| Crystal | Symmetry | System | Method | Calculated lowest direct band-gap energy E_dir [eV] | experimental value |
|---|---|---|---|---|---|
| layered hexagonal AlN | - | uniaxial strain ε = +1.2% along [0001] | PBEsol | 3.106 | AlN (F-43m): smallest direct gap 5.93 eV (film, spectroscopic ellipsometry) |
| In3GaSe3S | P3m1 | +1.2% biaxial strain in the (0001) plane | HSE06@PBE | 0.759 | - |
| GaInSiGeO7 | P1 | - | B3LYP | 4.617 | - |
| rhombohedral LaAlO3 | R-3c | uniaxial strain ε = +1% along [0001] | vdW-DF | 4.020 | unstrained LaAlO3 (perovskite, R-3c): band gap 5.6 eV |
| Ga2AlAs3 | P3m1 | on the lattice of In2AlAs3 | HSE06+D3(BJ) | 0.279 | - |
| Ag2PtF6 | P-3m1 | - | GW (G0W0 from PBE) | 4.118 | - |
| Ba1 Ca1 O6 Sn2 | P4/mmm | - | PBE | 1.643 | - |
| Mo3 Se8 W1 | Pmm2 | +1.5% biaxial (010) strain at constant perpendicular cell length | GFN1-xTB (tight binding) | 1.097 | - |
| O4 Si1 Sn1 | P-4m2 | - | WC | 1.821 | - |
| TiSiO4 | P2 | -1.2% uniaxial strain along [010] | PBEsol | 3.663 | - |
| Al1 Ga1 O3 | Imma | P = 9 GPa | PBE0@PBE | 5.108 | Al1 Ga1 O3 (alloy, R-3c): band gap 6.45 eV (film, XPS energy-loss onset) |
| Ge3 N8 Si3 | P31c | +1% biaxial strain parallel to (0001) | r2SCAN | 3.960 | - |
| As1 Br1 Ca1 Cd1 | P-6m2 | - | PBEsol0 | 1.100 | - |
| diamond (C) | - | -1% biaxial strain parallel to (001) | PBE+D3(BJ) | 5.580 | unstrained C (diamond, Fd-3m): smallest direct gap 7.3 eV |
| Ba1 O6 Pb1 Sn2 | P4/mmm | P = 5 GPa | HSE06@PBE | 4.019 | - |
| Sb2Te3 | - | sheet | PBE0@PBE | 1.767 | - |